DFT results

## ordered GeSe0.5Te0.5 [R3m, no. 160], -1.5% uniaxial strain along [1-100]
r2SCAN+rVV10 results
cell volume per atom: 27 Å3/atom

## ZrNi2Zn3 [P6/mmm, no. 191]
HSE06 results
cell volume per atom: 14 Å3/atom

## Ca4AsTe2Cl [I4/mmm, no. 139]
r2SCAN results
cell volume per atom: 30 Å3/atom

## L12 TiIr3
CHGNet 0.3.0 (machine-learned potential) results
cell volume per atom: 15 Å3/atom
experiment: volume 14.21 Å³/atom (diffraction)